Simulation summary

CsRbK2CdAs2 (R3m)
functional: MACE-MPA-0 (machine-learned potential)
C44: 4.41 GPa
polycrystalline Poisson's ratio ν (Hill average): 0.320
polycrystalline longitudinal sound velocity: 2.531 km s⁻¹
vt (polycrystal): 1.303 km s⁻¹
elastic Debye temperature θD: 123.4 K

mercury indium selenide (P-42m, #111)
functional: mBEEF
atomic volume: 30.3 A^3/atom
expt.: HgIn2Se4 (I-4): volume 28.00 Å³/atom (diffraction)

In2Ga3SbAs4 (R3m)
functional: DFT-HSE06
atomic volume: 26.4 A^3/atom

MgPt2Al (P4/mmm), on the lattice of MgAu2Al
functional: DFT-PBEsol
DOS within ~0.2 eV of EF: 0.462 states/eV per atom
average band velocity magnitude at EF: 6.928 10⁵ m/s

Li3NbS3Te (R3m, #160), ε_biax = -2% in the (0001) plane
functional: TM
atomic volume: 27.0 A^3/atom

MgCu2Sn2 (C2/m, #12)
functional: DFT-PBEsol
ΔHf: -0.06 eV/atom

HgMn3STe3 (C2, #5)
functional: DFT-PBEsol
remark: doubtful
direction-averaged hole mass mh (harmonic mean): 0.991 m0

Ti2NbIn (P4/mmm)
functional: SOGGA11
frequency of the lowest Γ-point optical mode (negative values denote imaginary frequencies): 120.5 1/cm

chalcopyrite magnesium silicon diphosphide, uniaxial [110] strain of -2%
functional: DFT-r2SCAN
remark: without LO-TO splitting
highest phonon wavenumber at q = 0 (without LO–TO splitting): 483 1/cm

Hf2SnGeO8 (C222, #21)
functional: AM05
ε∞ (isotropic average): 4.085
n∞ (orientational average): 2.021

Sn2Cd2Se3Te (Pm, #6)
functional: AM05
DOS within ~0.2 eV of EF: 0.100 states/eV per atom

Ir3In2Al (P4/mmm, #123)
functional: r2SCAN+SOC
ΔHf: -0.41 eV/atom